When FeS (P-62c) is measured, the ordered moment is 3.21 μB (for Fe). r²SCAN+rVV10 predicts that iron(II) sulfide (P-62m) has a largest atomic moment of 3.15 μB, a magnetisation of 0.00 T and a lead of parallel spins over the best other order of -191 meV per magnetic atom.
In experiments on Sr3Co2O6 (R-3c), the saturation moment per atom is 0.4091 μB (powder, in a saturating field, SQUID magnetometry). r²SCAN+U predicts that Sr3Co2O6 (Cmce) has a largest atomic moment of 2.75 μB, a magnetisation of 0.00 T and a lead of parallel spins over the best other order of -182 meV per magnetic atom.
r²SCAN+U predicts that Cu2FeAlO5 (P2/c) has a largest atomic moment of 3.89 μB, a magnetisation of 0.00 T and a lead of parallel spins over the best other order of -87 meV per magnetic atom.
Measurements on CrTe (NiAs type, P63/mmc) find an ordered moment of 2.45 μB (for Cr) and a saturation magnetisation of 0.31 T (293 K). r²SCAN+rVV10 predicts that chromium monotelluride (P4/nmm) has a largest atomic moment of 3.31 μB, a magnetisation of 0.00 T, a size of the spin polarisation at Fermi level of 0.00 % and a lead of parallel spins over the best other order of -16 meV per magnetic atom.
r2SCAN gives TaMnSi2 (Pbam) a largest atomic moment of 2.12 μB, a magnetisation of 0.00 T, a size of the spin polarisation at Fermi level of 0.00 % and a lead of parallel spins over the best other order of -18 meV per magnetic atom.
r2SCAN gives Sr4Ru2MoO12 (R-3) a largest atomic moment of 1.29 μB, a magnetisation of 0.00 T and a lead of parallel spins over the best other order of -54.3 meV per magnetic atom.
r2SCAN gives Mn2Ga3 (P4/m) a largest atomic moment of 3.42 μB, a magnetisation of 0.00 T, a size of the spin polarisation at Fermi level of 0.00 % and a lead of parallel spins over the best other order of -84 meV per magnetic atom.
r2SCAN predicts that Ni5Mn4Al6Ge3O24 (Cm) has a largest atomic moment of 3.89 μB, a magnetisation of 0.28 T and a lead of parallel spins over the best other order of -57 meV per magnetic atom.
r2SCAN gives InTi2S4 (Fd-3m) a largest atomic moment of 0.99 μB, a magnetisation of 0.00 T, a size of the spin polarisation at Fermi level of 0.00 % and a lead of parallel spins over the best other order of -13 meV per magnetic atom.
r²SCAN+U gives FeTiO3F (P21) a largest atomic moment of 3.94 μB, a magnetisation of 0.00 T and a lead of parallel spins over the best other order of -119 meV per magnetic atom.
r2SCAN gives Mn4CuAl4Ge (P4/m) a largest atomic moment of 3.15 μB, a magnetisation of 0.00 T, a size of the spin polarisation at Fermi level of 0.00 % and a lead of parallel spins over the best other order of -36 meV per magnetic atom.
r2SCAN predicts that TiW2Mn4B4 (I4/mmm) has a largest atomic moment of 1.86 μB, a magnetisation of 0.00 T, a size of the spin polarisation at Fermi level of 0.00 % and a lead of parallel spins over the best other order of -4.7 meV per magnetic atom.
r2SCAN predicts that Ca2Gd2O5 (Cmcm) has a largest atomic moment of 6.83 μB, a magnetisation of 0.00 T and a lead of parallel spins over the best other order of -2 meV per magnetic atom.
r2SCAN gives Sr3Cu2O4 (Cmcm) a largest atomic moment of 0.46 μB, a magnetisation of 0.00 T, a size of the spin polarisation at Fermi level of 0.00 % and a lead of parallel spins over the best other order of -78 meV per magnetic atom.
r²SCAN+rVV10 gives CuInO(AsO4) (P21/c) a largest atomic moment of 0.69 μB, a magnetisation of 0.00 T and a lead of parallel spins over the best other order of -10 meV per magnetic atom.
r²SCAN+U gives ZnCoO2 (Pna21) a largest atomic moment of 2.47 μB, a magnetisation of 0.00 T and a lead of parallel spins over the best other order of -27 meV per magnetic atom.
r2SCAN predicts that FeScGaAlN4 (Cm) has a largest atomic moment of 3.28 μB, a magnetisation of 0.00 T, a size of the spin polarisation at Fermi level of 0.00 % and a lead of parallel spins over the best other order of -591 meV per magnetic atom.
r2SCAN gives FeRhAl2 (I4/mmm) a largest atomic moment of 2.16 μB, a magnetisation of 0.00 T and a size of the spin polarisation at Fermi level of 0.00 %.
r2SCAN predicts that RbTiCdAs2 (Cmme) has a largest atomic moment of 0.82 μB, a magnetisation of 0.00 T and a lead of parallel spins over the best other order of -4 meV per magnetic atom.
r²SCAN+U predicts that Ca4MgFe8O17 (C2) has a largest atomic moment of 3.97 μB, a magnetisation of 0.33 T and a lead of parallel spins over the best other order of -132 meV per magnetic atom.
r2SCAN predicts that FeRhGa2 (I4/mmm) has a largest atomic moment of 2.52 μB, a magnetisation of 0.00 T, a size of the spin polarisation at Fermi level of 0.00 % and a lead of parallel spins over the best other order of -178 meV per magnetic atom.
r²SCAN+U predicts that MnScTiO5 (Cmc21) has a largest atomic moment of 3.23 μB, a magnetisation of 0.00 T and a lead of parallel spins over the best other order of -1 meV per magnetic atom.
r²SCAN+rVV10 gives Co2Ni (P-3m1) a largest atomic moment of 1.92 μB, a magnetisation of 1.59 T, a size of the spin polarisation at Fermi level of 68 % and a lead of parallel spins over the best other order of 58 meV per magnetic atom.
r²SCAN+rVV10 gives Au2MoCO6 (P-1) a largest atomic moment of 0.56 μB, a magnetisation of 0.01 T, a size of the spin polarisation at Fermi level of 43 % and a lead of parallel spins over the best other order of -14 meV per magnetic atom.
r2SCAN gives Gd2Zn2O5 (C2221) a largest atomic moment of 6.86 μB, a magnetisation of 0.00 T and a lead of parallel spins over the best other order of -2 meV per magnetic atom.
r2SCAN gives LiFeCr4S8 (F-43m) a largest atomic moment of 3.53 μB, a magnetisation of 0.33 T and a lead of parallel spins over the best other order of -106 meV per magnetic atom.
r2SCAN gives Ag3ScO3 (P-1) (remark: the magnetic order is undecided) a largest atomic moment of 0.10 μB, a magnetisation of 0.01 T, a size of the spin polarisation at Fermi level of 1 % and a lead of parallel spins over the best other order of 2 meV per magnetic atom.
r²SCAN+rVV10 predicts that Zn2TiTe4 (P4/mmm) has a largest atomic moment of 0.68 μB, a magnetisation of 0.05 T, a size of the spin polarisation at Fermi level of 44 % and a lead of parallel spins over the best other order of 4 meV per magnetic atom.
r2SCAN predicts that Sr2AlO3 (Immm) (remark: the magnetic order is undecided) has a largest atomic moment of 0.07 μB, a magnetisation of 0.12 T and a size of the spin polarisation at Fermi level of 27 %.
r²SCAN+U gives Fe2O2(TeO3) (P21/c) a largest atomic moment of 3.95 μB, a magnetisation of 0.00 T and a lead of parallel spins over the best other order of -128 meV per magnetic atom.
r2SCAN predicts that PtAu2ZrO5 (Pmn21) has a largest atomic moment of 0.13 μB, a magnetisation of 0.01 T, a size of the spin polarisation at Fermi level of 47 % and a lead of parallel spins over the best other order of 22 meV per magnetic atom.
Experimentally, FeO (Fm-3m) has an ordered moment of 4.03 μB (for Fe, for the composition Fe₀.₉₉O, at 8 K, by neutron diffraction, on a powder). r²SCAN+U predicts that iron(II) oxide (Pnma) has a largest atomic moment of 3.31 μB, a magnetisation of 0.00 T and a lead of parallel spins over the best other order of -73.8 meV per magnetic atom.